{"formula": "Ru3Ge3As4", "sg": "Im-3m", "xc": "r²SCAN", "net magnetic moment μ [μ_B/atom]": 0.0}
{"formula": "intermetallic MnCo6", "sg": "R-3, no. 148", "xc": "r²SCAN", "average volume per atom [Å³/atom]": 11}
{"formula": "intermetallic NaBa3Rh", "sg": "P63/mmc, no. 194", "xc": "r²SCAN+rVV10", "average volume per atom [Å³/atom]": 45}
{"formula": "Cu3N2I3", "sg": "Pmma, no. 51", "xc": "r²SCAN", "calculated band gap E_g [eV]": 1.6}
{"formula": "RbSi2BO6", "sg": "Cc, no. 9", "xc": "the learned potential PET-MAD, at its own relaxed structure and not DFT's", "MLIP-relaxed volume [Å³/atom]": 16.03, "ML-potential energy of formation for structures optimised with the same potential [eV per atom]": -2.788, "energy relative to competing phases from a machine-learning potential at its own optimized geometries [meV atom⁻¹]": 64}
{"formula": "intermetallic CaPtHg2", "sg": "Cmcm, no. 63", "xc": "r²SCAN", "average volume per atom [Å³/atom]": 22}
{"formula": "Re3SiAs6", "sg": "Fmm2, no. 42", "xc": "HSE06", "calculated minimum direct band gap [eV]": 1.06}
{"formula": "Sr2AlAsO6", "sg": "Fm-3m, no. 225", "xc": "r²SCAN", "formation energy per atom [eV per atom]": -2.7}
{"formula": "barium copper oxide (Ba4CuO6)", "sg": "I4/mmm, no. 139", "xc": "r²SCAN", "formation energy per atom [eV per atom]": -2.2}
{"formula": "SrVOF5", "sg": "P1, no. 1", "xc": "r²SCAN+rVV10", "crystal density [g/cc]": 4.24, "energy relative to competing phases [meV atom⁻¹]": 16, "cohesive energy per atom [eV per atom]": 5.23}
{"formula": "nickel thiogallate", "sg": "P-3m1, no. 164", "xc": "r²SCAN", "calculated minimum direct band gap [eV]": 1.26, "experiment": "smallest direct gap 1.71 eV (0 K, direct absorption edge against temperature)"}
{"formula": "manganese aluminum osmium oxide (Mn2AlOsO6)", "sg": "R3, no. 146", "xc": "r²SCAN+U", "maximum local magnetic moment [Bohr magnetons]": 4.06, "magnetisation μ_0M [T]": 0.77, "energy of the lowest non-ferromagnetic order relative to the ferromagnetic state [meV per magnetic atom]": 37}
{"formula": "rubidium lead selenide (Rb2Pb2Se3)", "sg": "I213, no. 199", "xc": "HSE06", "calculated minimum direct band gap [eV]": 2.07}
{"formula": "intermetallic LaSc2Al6", "sg": "I41/amd, no. 141", "xc": "PBE", "bulk modulus K [GPa]": 78}
{"formula": "calcium lead uranium oxide (CaPb2UO6)", "sg": "P21/c, no. 14", "xc": "r²SCAN+rVV10", "bulk modulus K [GPa]": 96}
{"formula": "lanthanum lutetium oxide (LaLu3O6)", "sg": "Pmc21, no. 26", "xc": "r²SCAN", "crystal density [g/cc]": 9.10, "energy relative to competing phases [meV atom⁻¹]": 71, "cohesive energy per atom [eV per atom]": 7.15}
{"formula": "Li2SrH4", "sg": "Cmmm", "xc": "G0W0 from r²SCAN", "offset of the lowest direct bandgap above the fundamental bandgap in one-shot GW before excitonic corrections [eV]": 0.50}
{"formula": "lithium iron oxide (Li3Fe2O5)", "sg": "C2/m, no. 12", "xc": "r²SCAN+U", "crystal density [g/cc]": 4.08, "energy relative to competing phases [meV atom⁻¹]": 24, "DOS at the Fermi level [per eV per atom]": 0.12}
{"formula": "antiperovskite Sc3AlC", "sg": "Pm-3m", "xc": "PBE", "average volume per atom [Å³/atom]": 18}
{"formula": "strontium iron selenide (SrFe2Se4)", "sg": "I422, no. 97", "xc": "r²SCAN", "maximum local magnetic moment [Bohr magnetons]": 3.37, "magnetisation μ_0M [T]": 0.00, "energy of the lowest non-ferromagnetic order relative to the ferromagnetic state [meV per magnetic atom]": -529}
{"formula": "intermetallic Ni6PdPt", "sg": "P4/mmm, no. 123", "xc": "PBE", "maximum local magnetic moment [Bohr magnetons]": 0.79, "magnetisation μ_0M [T]": 0.60, "Fermi-level spin polarization magnitude [%]": 79, "energy of the lowest non-ferromagnetic order relative to the ferromagnetic state [meV per magnetic atom]": 61}
{"formula": "strontium dihydroxide", "sg": "Cmc21, no. 36", "xc": "r²SCAN+rVV10", "average volume per atom [Å³/atom]": 13}
{"formula": "NbV6Ge4As2", "sg": "P6/mmm, no. 191", "xc": "r²SCAN", "average volume per atom [Å³/atom]": 15}
{"formula": "intermetallic Rh2Be15Ga2", "sg": "P-6m2, no. 187", "xc": "PBE", "average volume per atom [Å³/atom]": 9}
{"formula": "Sr2Fe2O5", "sg": "I4/mmm", "xc": "r²SCAN+U", "average volume per atom [Å³/atom]": 13, "experiment": "Sr2Fe2O5 (Ima2): volume 13.57 Å³/atom (diffraction)"}
{"formula": "V2CH", "sg": "Pbcn, no. 60", "xc": "r²SCAN", "net magnetic moment μ [μ_B/atom]": 0.0}
{"formula": "radium barium selenide (RaBaSe2)", "sg": "R-3m, no. 166", "xc": "r²SCANh", "calculated band gap E_g [eV]": 3.0}
{"formula": "magnesium cobalt chloride (MgCo2Cl6)", "sg": "Pnnm, no. 58", "xc": "r²SCAN+U+rVV10", "current spin polarization P (maximized over direction) [%]": 0.0, "maximum altermagnetic spin splitting [eV]": 0.00, "average AM spin splitting [eV]": 0.000, "energy by which the lowest altermagnetic ordering is favored over its best non-AM competitor [meV per magnetic atom]": -0.7}
{"formula": "potassium gallium molybdenum oxide (KGaMo2O8)", "sg": "P-3, no. 147", "xc": "r²SCAN", "crystal density [g/cc]": 3.72, "cohesive energy per atom [eV per atom]": 5.31}
{"formula": "Cr2VSiO6", "sg": "P-1, no. 2", "xc": "r²SCAN+U", "formation energy per atom [eV per atom]": -2.5}
{"formula": "rubidium silver iron chloride (Rb2AgFeCl6)", "sg": "Fm-3m, no. 225", "xc": "HSE06", "crystal density [g/cc]": 3.39}
{"formula": "weberite-type Na2NiAlF7", "xc": "r²SCAN+U", "average volume per atom [Å³/atom]": 12}